tetragonal AlAs₂Ga₂N (I4̄m2), under 5 GPa by HSE12s -> computed band gap 0.87 eV
NiPt2Se6 (R-3) by rVV10 -> bulk modulus 59 GPa
tetragonal BaGeMg (P4/nmm) by MACE-MPA-0 (machine-learned potential) -> volume 29.2 Å³/atom; vs lab value: volume = 28.42 Å³/atom (diffraction)
LaRhAs (I41md), -2.25% biaxial strain in the (001) plane by SOGGA -> density of states within about 0.2 eV of the Fermi level 0.503 states/eV per atom, energy relative to the unstrained cell 7.252 meV/atom, mean in-plane stress, positive in tension -2.494 GPa
BaMg2Au (Cmcm) by r2SCAN+SOC (remark: doubtful) -> density of states within about 0.2 eV of the Fermi level 0.485 states/eV per atom
orthorhombic BaMn₂Sb₂Sn₂Sr (Amm2) by HISS -> volume 30.3 Å³/atom
MgHgZn3Te5 (R3m) by r²SCAN -> hole mass (harmonic mean over directions) 0.253 m_e
CuAl7 (P4/mmm), on the lattice of AgAl7 by r²SCAN (remark: doubtful) -> density of states within about 0.2 eV of the Fermi level 0.344 states/eV per atom
hexagonal Co₅W (P6̄2m) by r²SCAN -> lowest optical phonon at the zone centre (negative if imaginary) 135.1 cm⁻¹
tetragonal ordered In₀.₂Ga₀.₈As (I4̄) by GFN1-xTB (tight binding) -> bulk modulus 60 GPa
tetragonal KSe₈ (I4/mmm) by LDA -> formation energy -0.04 eV/atom
orthorhombic SSnTe (I2₁2₁2₁) by r²SCAN (remark: without LO-TO splitting) -> highest zone-center phonon frequency 324 cm-1
tetragonal CuRu₂W (P4/mmm) by PBEsol (remark: without LO-TO splitting) -> highest zone-center phonon frequency 240 cm-1
monoclinic Br₄Ca₂CdI₂ (C2/m) by rVV10 -> formation energy -1.82 eV/atom
rhombohedral Hg₅S₂SeTe₂ (R3m) by PBE0 -> computed band gap 0.00 eV
monoclinic Ge₃S₃SeSn₃Te₂ (Cm) by PET-MAD-S 1.6 (machine-learned potential) -> volume 26.6 Å³/atom
cubic CdInRh₂ (Fm3̄m) by LDA -> volume 15.7 Å³/atom
Al2In2P3Sb (Pmm2) by PBEsol (remark: doubtful) -> static dielectric constant 13.4
cubic Co₈N (Fm3̄m), lattice parameters set to Mn₈N values by MACE-MPA-0 (machine-learned potential) (remark: without LO-TO splitting) -> highest zone-center phonon frequency 480 cm-1
monoclinic Ag₄SbSn (C2/m) by PET-OMAD-S (machine-learned potential) (remark: without LO-TO splitting) -> highest zone-center phonon frequency 170 cm-1
trigonal GeSSe₅Sn₂ (P3m1), shear strain of +1.8% between the [112̄0] and [11̄00] directions by rVV10 -> energy relative to the unstrained cell 0.698 meV/atom, shear stress 0.488 GPa
monoclinic GeLi₂Se₄Th (P2/m) by revTPSS (remark: doubtful: it includes the strain energy of another functional's geometry) -> formation energy -1.22 eV/atom
Fe3MnB2 (Fmm2) by HISS -> density of states within about 0.2 eV of the Fermi level 0.255 states/eV per atom, spin polarisation near the Fermi level -15.72 %, largest spin moment on one atom 3.679 μB
monoclinic AsCdCs (C2/m), lattice parameters set to CsZnAs values by PBEsol -> computed band gap 0.29 eV